Calculated properties

At the LDA (VWN) level, NbN [I41md] shows a calculated band gap of 0.3 eV. Measurements on NbN (Fm-3m) find a band gap of 0 eV (a metal, no gap).